{"formula": "Al12GeP7As2Sb2", "sg": "#1", "case": "two solute atoms near each other", "xc": "DFT (PBEsol)", "remark": "doubtful", "computed widest gap near the Fermi level [eV]": 0.310}
{"formula": "tungsten dinitride", "sg": "#227", "case": "tungsten-site vanadium, with 25% vanadium", "xc": "HSE06 hybrid DFT", "remark": "doubtful", "computed widest gap near the Fermi level [eV]": 1.159, "net spin moment of the cell [μB]": 0.222, "largest spin moment on one atom [μB]": 0.049}
{"formula": "RbLiCrO4", "sg": "#159", "case": "oxygen-site hydrogen (5-fold site), 1 in every 24 substituted", "xc": "r2SCAN meta-GGA", "remark": "doubtful: the run may have ended in a false, metastable or unconverged electronic or spin state", "computed widest gap near the Fermi level [eV]": 2.937, "computed gap between filled and empty levels [eV]": 0.000}
{"formula": "Ca2Al2O5", "sg": "Ima2", "case": "In substituting for Ca, 1 in 8", "xc": "DSH", "computed widest gap near the Fermi level [eV]": 2.945, "computed gap between filled and empty levels [eV]": 2.395, "net spin moment of the cell [μB]": 1, "largest spin moment on one atom [μB]": 0.269}
{"formula": "Rb2CaMgSb2", "sg": "#115", "xc": "HSE06 hybrid DFT", "computed widest gap near the Fermi level [eV]": 1.781, "computed gap between filled and empty levels [eV]": 1.781}
{"formula": "Cu2SnCl6", "case": "Pd substituting for Cu in a sheet, 1 in 8", "xc": "HSE06 hybrid DFT", "remark": "doubtful", "computed widest gap near the Fermi level [eV]": 1.639}
{"formula": "2H-silver aluminate", "case": "aluminum-site boron, 1 in every 8 substituted", "xc": "DSH", "computed widest gap near the Fermi level [eV]": 3.150, "computed gap between filled and empty levels [eV]": 3.150, "experiment": "undoped AgAlO2 (orthorhombic β, Pna21): band gap = 2.95 eV"}
{"formula": "KTlTe5", "sg": "#8", "case": "potassium-site cesium, 1 in every 4 substituted", "xc": "M06-SX", "computed widest gap near the Fermi level [eV]": 0.810, "computed gap between filled and empty levels [eV]": 0.810}
{"formula": "LuSeO3Cl", "sg": "#62", "case": "oxygen-site sulfur (2-fold site), 1 in every 12 substituted", "xc": "r2SCAN meta-GGA", "computed widest gap near the Fermi level [eV]": 3.877, "computed gap between filled and empty levels [eV]": 3.877}
{"formula": "Rb2LaNb2O7Cl", "sg": "#123", "case": "oxygen-site nitrogen (6-fold site), with 14.3% nitrogen", "xc": "HSE06 hybrid DFT", "computed widest gap near the Fermi level [eV]": 0.297, "net spin moment of the cell [μB]": 1}
{"formula": "indium phosphide", "case": "indium-site hafnium, 1 in every 16 substituted", "xc": "HSE06 hybrid DFT", "remark": "doubtful: the moment doesn't fit the electron count, so bands are partly filled on this k-mesh", "computed widest gap near the Fermi level [eV]": 1.611, "computed gap between filled and empty levels [eV]": 0.000, "net spin moment of the cell [μB]": 0.750, "largest spin moment on one atom [μB]": 0.313, "experiment": "undoped InP (cubic (-43m), F-43m): band gap = 1.35 eV"}
{"formula": "Cd4Zn3SeTe6", "sg": "#160", "case": "tellurium-site antimony (site 3 of 6), 1 in every 18 substituted", "xc": "HSE06 hybrid DFT", "remark": "doubtful", "computed widest gap near the Fermi level [eV]": 0.935}
{"formula": "Y2ScInN4", "sg": "#25", "case": "nitrogen-site arsenic (next to 3 In, 2 Sc and 1 Y), 1 in every 16 substituted", "xc": "DFT-LDA", "computed widest gap near the Fermi level [eV]": 0.249, "computed gap between filled and empty levels [eV]": 0.249}
{"formula": "Li2PbGeCl6", "sg": "#146", "case": "lithium-site sodium (site 1 of 2), 1 in every 6 substituted", "xc": "DFT (PBEsol)", "computed widest gap near the Fermi level [eV]": 3.350, "computed gap between filled and empty levels [eV]": 3.350}
{"formula": "indium antimonide", "xc": "HSE06 hybrid DFT", "computed widest gap near the Fermi level [eV]": 0.430, "computed gap between filled and empty levels [eV]": 0.430, "experiment": "band gap = 0.23 eV (zinc blende, literature experimental data extrapolated to 0 K)"}
{"formula": "Cs3ZnH5", "sg": "#140", "xc": "B3LYP", "computed widest gap near the Fermi level [eV]": 4.205, "computed gap between filled and empty levels [eV]": 4.205}
{"formula": "CsCl2", "sg": "#139", "case": "neutral interstitial hydrogen, supercell of 30 atoms", "xc": "DFT-LDA", "computed widest gap near the Fermi level [eV]": 2.308, "computed gap between filled and empty levels [eV]": 2.308}
{"formula": "AgZn2AlS4", "sg": "I-42m", "case": "Ga substituting for Al, 1 in 4", "xc": "HISS", "computed widest gap near the Fermi level [eV]": 3.530, "computed gap between filled and empty levels [eV]": 3.530}
{"formula": "MgTa2O6", "sg": "P42/mnm", "case": "Co substituting for Mg, 1 in 4", "xc": "PBEsol0", "computed widest gap near the Fermi level [eV]": 4.565, "computed gap between filled and empty levels [eV]": 4.565, "net spin moment of the cell [μB]": 3, "largest spin moment on one atom [μB]": 2.690, "experiment": "MgTa2O6 (P42/mnm): optical gap = 4.28 eV (at an unstated temperature, from the absorption edge in transmission, on a single crystal)"}
{"formula": "half-Heusler TaCoSn", "case": "tantalum-site titanium, 1 in every 8 substituted", "xc": "DFT (PBEsol)", "computed widest gap near the Fermi level [eV]": 0.995, "computed gap between filled and empty levels [eV]": 0.000}
{"formula": "Ag3NO3Se", "sg": "#161", "case": "silver-site antimony, 1 in every 12 substituted", "xc": "HSE06 hybrid DFT", "remark": "doubtful", "computed widest gap near the Fermi level [eV]": 1.174}
{"formula": "Na2H6N4C4O5F", "sg": "#8", "case": "pair arrangement: intermediate", "xc": "DFT-LDA", "computed widest gap near the Fermi level [eV]": 1.977, "computed gap between filled and empty levels [eV]": 1.977}
{"formula": "sodium hexafluorogallate", "sg": "#148", "xc": "HSE06 hybrid DFT", "computed widest gap near the Fermi level [eV]": 8.548, "computed gap between filled and empty levels [eV]": 8.548}
{"formula": "cinnabar-type cadmium telluride", "sg": "#152", "case": "cadmium-site calcium, with 3.7% calcium", "xc": "r2SCAN0", "computed widest gap near the Fermi level [eV]": 1.972, "computed gap between filled and empty levels [eV]": 1.972, "experiment": "undoped CdTe (F-43m): band gap = 1.45 eV (bulk)"}